DFT results

| Formula | Space group | System | lab value | Functional | Result |
|---|---|---|---|---|---|
| ZnIrNb | #189 | point defect Li_Zn, site fraction 1/9 | - | r2SCAN | unit-cell parameter a 7.423 angstrom; cell parameter along the c axis 2.865 angstrom; mean dopant-site bond length (CN = 12) 2.771 angstrom; ΔV_atom/V_atom -0.304 % |
| Al4InPt3Ca2 | #115 | - | - | r2SCAN | unit-cell parameter a 4.248 angstrom; cell parameter along the c axis 10.84 angstrom |
| ULi6O6 | #166 | - | a = 8.338, c = 7.352 Å (diffraction) | HSE06 | unit-cell parameter a 8.343 angstrom; cell parameter along the c axis 7.338 angstrom |
| Sc2ZnAl | P4/mmm | - | - | r2SCAN | unit-cell parameter a 3.336 angstrom; cell parameter along the c axis 6.795 angstrom |